Calculated properties

DFT-LDA run on AgTlAsCl (space group P3m1), at 2 GPa finished: theoretical electronic band gap = 0.00 eV
r²SCAN run on Cd₂C (space group Fm3̄m) finished: DOS near E_F (about ±0.2 eV) = 0.098 states/eV per atom
GGA-PBEsol run on cotunnite (PbCl₂), uniaxial [100] strain of +0.8% finished: unit-cell parameter a = 7.606 Å, unit cell dimension b = 4.470 Å, c = 9.067 Å, mass density = 5.992 g/cc, mean NN distance = 2.846 Å, minimum first-shell coordination distance d_min of Cl = 2.828 Å [measured: PbCl2 (Pnma): a = 7.608, b = 4.525, c = 9.03 Å (diffraction, on the paper's own axes); unstrained PbCl2 (Pnma): density 5.85 g/cm³ (293 K)]
GGA-PBEsol run on ordered Cd₀.₅Hg₀.₅S₀.₅Te₀.₅ (space group P3m1), +2% equibiaxial strain in (0001) finished: unit-cell parameter a = 4.460 Å, c = 7.056 Å, mass density = 6.457 g/cc, mean NN distance = 2.621 Å, minimum first-shell coordination distance d_min of Te = 2.779 Å, maximum distance from Te to its first-shell neighbors = 2.814 Å
GGA-PBEsol run on ordered Ba₀.₅Sr₀.₂₅Ca₀.₂₅TiO₃ (space group I4/mmm), -3% equibiaxial strain in (110) finished: lattice strain Δd/d_0 of the (110) planes = 1.926 %
CHGNet 0.3.0 (machine-learned potential) run on Ga₃AsSb₂ (space group P3m1), +2% equibiaxial strain in (0001) finished: strain energy per atom = 3.015 meV per atom, mean in-plane stress σ_∥ (positive = tensile) = 0.838 GPa
MACE-MPA-0+D3(BJ) (machine-learned potential) run on ordered Ba₀.₅Sr₀.₅ZrO₃ (space group Amm2) finished: mean atomic volume = 14.9 Å³ per atom
GW (G₀W₀@PBE) run on SnC (space group P6₃mc) finished: theoretical electronic band gap = 1.29 eV